Simulation summary

Mn3O4 [Pbam] by r2SCAN+U => volume 10.2 Å³/atom; vs experiment: Mn3O4 (I41/amd): volume 11.21 Å³/atom (diffraction)
orthorhombic Mn2CoAs2 [#72] by r²SCAN => energy of formation -0.33 eV/atom
hexagonal SrGaGe [#187] by r²SCAN => volume 24.8 Å³/atom
monoclinic CaBiO2Br [#11] by HSE06 => calculated band gap 4.51 eV
cubic lanthanum nickel manganite [#225] by r2SCAN+U => lead of parallel spins with both orders on one structure 53.3 meV per magnetic atom, change of the lead of parallel spins for each 1% more volume -0.50 meV per magnetic atom, excess volume of parallel spins over the opposed order -0.07 %, size of the moments with parallel spins over that in the opposed order 1.02
trigonal Co2Ir3Pd3 [#164] by r²SCAN => largest atomic moment 2.23 μB, magnetisation 0.62 T, size of the spin polarisation at Fermi level 20 %, lead of parallel spins over the best other order 6 meV per magnetic atom
monoclinic La2MnVO6 [#14] by PBE => net moment 0.00 μB/atom
La13Rh4Bi9Te4 [R3] by r²SCAN => volume 33.0 Å³/atom